Crystal & Space group & System & Theory & Remark & Result & observed \\
\hline
monoclinic Sr2CrNbO6 & No. 12 & AFM stacking of FM (110) layers & mTASK & - & magnetic moment per atom 0.00 Bohr magnetons per atom & - \\
tetragonal Na4UO5 & No. 87 & - & HSE06 & - & calculated min. direct gap 4.178 eV & - \\
triclinic C4H4GaI3N2 & No. 2 & -2.4% equibiaxial strain in (010) & r2SCAN+D3(BJ) & - & first-shell C bond distance (max.) 1.083 Å & - \\
triclinic C8H26Al2N4 & No. 2 & pressure: 3 GPa & r2SCAN+D3(BJ) & doubtful & direction-averaged hole mass mh (harmonic mean) 3.180 m_e & - \\
Mn3CoPtNi & P4mm & - & AM05 & - & ΔEf -0.03 eV per atom & - \\
trigonal Ti8Al4CN3 & No. 164 & -3% [1-100] uniaxial strain & PET-MAD-S 1.6 (machine-learned potential) & - & total energy per atom referenced to zero strain 10.34 meV per atom; uniaxial tensile stress (negative in compression) -8.255 GPa & - \\
trigonal GaB5P6 & No. 156 & +1.5% equibiaxial strain in (10-10) & GFN1-xTB (tight binding) & doubtful: so small a gap may close between the k-points & calculated VBM–CBM gap 0.09 eV & - \\
ilmenite lithium niobate & - & under +1.8% shear between [1-100] and [0001] & HSE06 & - & mean nearest-neighbour distance 1.927 Å; d_min(Nb–first shell) 1.873 Å; first-shell Nb bond distance (max.) 2.121 Å & - \\
hcp Fe & P63/mmc & - & MEAM (force field) & - & average volume per atom 11.8 Å^3/atom & Fe (Im-3m): volume = 11.77 Å³/atom (300 K, diffraction) \\
tetragonal Ce2ZnNiN & No. 123 & - & PBEsol+SOC & - & calculated VBM–CBM gap 0.00 eV & - \\
Co3Rh3Pt2 & Pmm2 & on the lattice of Fe3Co3Pt2 & GGA-PBEsol & - & magnetic moment per atom 0.92 Bohr magnetons per atom & - \\
rhombohedral ZnIn2GeO6 & No. 146 & - & MVS & - & direction-averaged hole mass mh (harmonic mean) 2.081 m_e & - \\
monoclinic tungsten sulfoselenide & No. 12 & ordered, space group C2/m, 65% unlike pairs & rev-vdW-DF2 & - & ΔEf -0.76 eV per atom & - \\
trigonal TlCaSbCl6 & No. 149 & keeping the CsCaSbCl6 lattice & HSE06 & - & mean nearest-neighbour distance 2.773 Å; avg. NN distance at the Tl site (6 neighbors) 3.484 Å & - \\
rhombohedral Y2Zn17 & No. 166 & +2.4% equibiaxial strain in (0001) & GGA-PBEsol & doubtful: two programs disagree under PBEsol & real part of the complex refractive index at 589 nm 4.136 & - \\
C10H12N2O8S2 & P-1 & at 1 GPa & r2SCANh & - & calculated min. direct gap 4.927 eV & - \\
trigonal Zn2Hg2STe3 & No. 156 & - & MACE-MPA-0+D3(BJ) (machine-learned potential) & - & Hill-averaged shear modulus GH 14.45 GPa; polycrystalline Young's modulus (Hill) 39.32 GPa; C11 66.37 GPa; C12 39.13 GPa; C13 31.69 GPa; C33 86.32 GPa & - \\
tetragonal Ca2SbH & No. 129 & - & r²SCAN & - & C13 16.35 GPa; C33 119.4 GPa; C44 26.16 GPa; Hill-averaged Poisson ratio 0.201; aggregate compressional wave velocity VP 4.944 km/s; vt (polycrystal) 3.025 km/s & - \\
Bi2S3 & P31c & -1.6% biaxial strain in the (0001) plane & HSE06 & - & calculated VBM–CBM gap 1.68 eV & unstrained Bi2S3 (orthorhombic, Pnma): band gap = 1.3 eV \\
rhombohedral PdCu2Zn2 & No. 166 & - & HSE06 & - & electronic DOS in a window of about ±0.2 eV centered on the Fermi energy 0.180 states/eV per atom & - \\
monoclinic Pb3SnSe4 & No. 12 & - & MACE-MPA-0 (machine-learned potential) & - & average volume per atom 29.6 Å^3/atom & - \\
orthorhombic BaMn2N3 & No. 63 & - & PBEsol+DMFT & - & calculated VBM–CBM gap 0.00 eV & - \\
tetragonal FeBiO4 & No. 109 & - & GGA-PBEsol & - & highest spin magnetic moment among all atomic sites 2.653 μB & - \\
monoclinic MgZn3Hg2S2Se4 & No. 8 & - & TM & - & direction-averaged hole mass mh (harmonic mean) 0.260 m_e & - \\
orthorhombic LaScPtCoZn4 & No. 38 & - & HSE06 & - & ΔEf -0.37 eV per atom & - \\
W2Co3Al3 & P4mm & - & GGA-PBEsol & - & electronic DOS in a window of about ±0.2 eV centered on the Fermi energy 0.820 states/eV per atom & - \\
monoclinic Ni2Ag3Cu2 & No. 12 & - & EAM (force field) & - & Hill-averaged shear modulus GH 20.27 GPa; polycrystalline Young's modulus (Hill) 57.41 GPa; Hill-averaged Poisson ratio 0.416; aggregate compressional wave velocity VP 3.870 km/s; vt (polycrystal) 1.469 km/s; θD^el 204.2 K & - \\
Al3InS4F4 & P3m1 & - & HSE06+D3 & - & average volume per atom 20.1 Å^3/atom & - \\
monoclinic HfSn2PtSe8 & No. 10 & - & r2SCAN+D3(BJ) & - & direction-averaged hole mass mh (harmonic mean) 0.483 m_e & - \\
rhombohedral Co4PtRh3 & No. 160 & - & GGA-PBEsol & - & electronic DOS in a window of about ±0.2 eV centered on the Fermi energy 1.244 states/eV per atom; near-EF spin polarization -17.11 %; highest spin magnetic moment among all atomic sites 1.804 μB & - \\
orthorhombic MnRh2WO8 & No. 65 & -2.4% equibiaxial strain in (100) & r²SCAN & doubtful & total energy per atom referenced to zero strain 23.16 meV per atom & - \\
orthorhombic VNbO4 & No. 35 & spin-parallel state & GGA-PBEsol & - & average volume per atom 10.8 Å^3/atom & - \\